Compound, Symmetry, Case, Method, Remark, Result, experimental value
CsVCl6, F-43m, -, PET-OMat-S (machine-learned potential), -, VRH shear modulus G 1.28 GPa; Young's modulus E in the Hill approximation 3.52 GPa; single-crystal elastic constant C11 5.71 GPa; single-crystal elastic constant C12 4.13 GPa; single-crystal elastic constant C44 1.77 GPa; Poisson's ratio from the Hill-averaged bulk and shear moduli 0.374, -
Ti2Au4Cd3, "P-3m1, #164", -, DFT (LDA), doubtful: it includes the strain energy of another functional's geometry, ΔEf -0.26 eV atom⁻¹, -
BaV3O8, "C2/m, #12", lattice fixed to that of CaV3O8, DFT-PBEsol, -, electronic DOS in a window of about ±0.4 eV centered on the Fermi energy 0.304 states/eV per atom; spin polarisation near the Fermi level 67.55 %; maximum local spin moment 0.761 Bohr magnetons, -
Ba2AlGaSn2H2, "P3m1, #156", +2.25% axial strain along [0001] at fixed cross-section, DFT-HSE06, -, theoretical smallest direct gap 0.986 eV, -
TaNbNi, P4/nmm, -, DFT (LDA), -, electronic DOS in a window of about ±0.2 eV centered on the Fermi energy 0.882 states/eV per atom, -
NbAs2, "C2/m, #12", -, DFT-r2SCAN, -, cell parameter a 9.371 Å; unit-cell edge length b 3.415 Å; c-axis length 7.836 Å; volumetric mass density 7.386 g cm⁻³; mean distance to the closest neighbouring atom 2.609 Å; interaxial angle β in the conventional cell 119.5 deg, "a = 9.356, b = 3.383, c = 7.797 Å (powder X-ray diffraction, on the paper's own axes), density = 7.41 g/cm³ (monoclinic)"
H6VO3F3, "R3m, #160", P = 1.5 GPa, DFT-PBEsol, -, maximum local spin moment 1.843 Bohr magnetons, -
CaLaSe2, "P4/mmm, #123", (001) plane strained biaxially by +1.5%, DFT-PBEsol, -, cell volume per atom 27.2 Å3/atom, -
Ag2ZnAsSeS3, "Cc, #9", -, DFT-PBEsol, -, cell volume per atom 22.4 Å3/atom, -
RhAlCu2, "Pmm2, #25", -, optB88-vdW, doubtful: it includes the strain energy of another functional's geometry, ΔEf -0.26 eV atom⁻¹, -
AgCuCdSiSe4, "I-4, #82", -, PBE0, -, theoretical band gap Eg 2.05 eV, -
Co4SnGe, "Pmc2_1, #26", -, PET-OMat-S (machine-learned potential), -, VRH shear modulus G 63.58 GPa; Young's modulus E in the Hill approximation 168.9 GPa; Poisson's ratio from the Hill-averaged bulk and shear moduli 0.328; polycrystalline longitudinal sound velocity 5.170 km/s; shear sound speed (polycrystalline) 2.615 km/s; elastic Debye temperature θD 374.0 K, -
YTiPt6, "P4/mmm, #123", shear strain of +2.25% between the [110] and [001] directions, HSE03, -, electronic DOS in a window of about ±0.2 eV centered on the Fermi energy 0.363 states/eV per atom; E_strain 2.835 meV atom⁻¹; shear component of the stress tensor 2.541 GPa, -
MgMn2SeTe2, "Immm, #71", -, WC, not the ground state, electronic DOS in a window of about ±0.2 eV centered on the Fermi energy 0.339 states/eV per atom; spin polarisation near the Fermi level -18.30 %; maximum local spin moment 4.502 Bohr magnetons, -
CsHgBr3, Pm-3m, -, DFT-r2SCAN, -, electronic DOS in a window of about ±0.2 eV centered on the Fermi energy 0.154 states/eV per atom, -
Mg6PbO8, "Fm-3m, #225", -, MS2, doubtful: it includes the strain energy of another functional's geometry, ΔEf -2.31 eV atom⁻¹, -
PbN3Br, "P2_1/m, #11", -, DFT-PBEsol, -, directionally averaged hole effective mass (harmonic mean) 1.238 m_e; VRH shear modulus G 19.55 GPa; Young's modulus E in the Hill approximation 51.18 GPa; median of the energy distribution of optical transitions 4.933 eV; Poisson's ratio from the Hill-averaged bulk and shear moduli 0.309, -
MnPt4Pd3, "I4/mmm, #139", -, MACE-MPA-0 (machine-learned potential), -, VRH shear modulus G 68.83 GPa; Young's modulus E in the Hill approximation 185.4 GPa; single-crystal elastic constant C11 258.2 GPa; single-crystal elastic constant C12 185.7 GPa; single-crystal elastic constant C13 166.5 GPa; single-crystal elastic constant C33 264.6 GPa, -
FePtPd3Cu3, "Pmm2, #25", -, SevenNet-0 (machine-learned potential), -, incompressibility 155 GPa, -
NaLiHfTeO6, "R3, #146", -, DD-PBE0, -, strong-absorption onset (α = 10 μm⁻¹) 6.898 eV; reflectivity R(λ = 589 nm) 7.222 %; refractive index at a wavelength of 589 nm 1.735; extinction coefficient at 589 nm 0.000; refractive index at a wavelength of 193 nm 2.070; extinction coefficient at 193 nm 0.032, -
Cd2AsN3, "Cmc2_1, #36", lattice fixed to that of Mg2AsN3, DFT-HSE06, -, mean distance to the closest neighbouring atom 1.846 Å; mean bond length between the Cd site and its 4 nearest neighbours 2.136 Å, -
CsBrCl2, "P6_3/mmc, #194", (0001) plane strained biaxially by +3%, DFT-PBEsol, -, cell volume per atom 50.3 Å3/atom, -
LuVNO, "P4/mmm, #123", -, TASK, -, maximum local spin moment 2.477 Bohr magnetons, -
Be3PbS4, P-43m, -, MS-PBEl, -, directionally averaged hole effective mass (harmonic mean) 0.655 m_e, -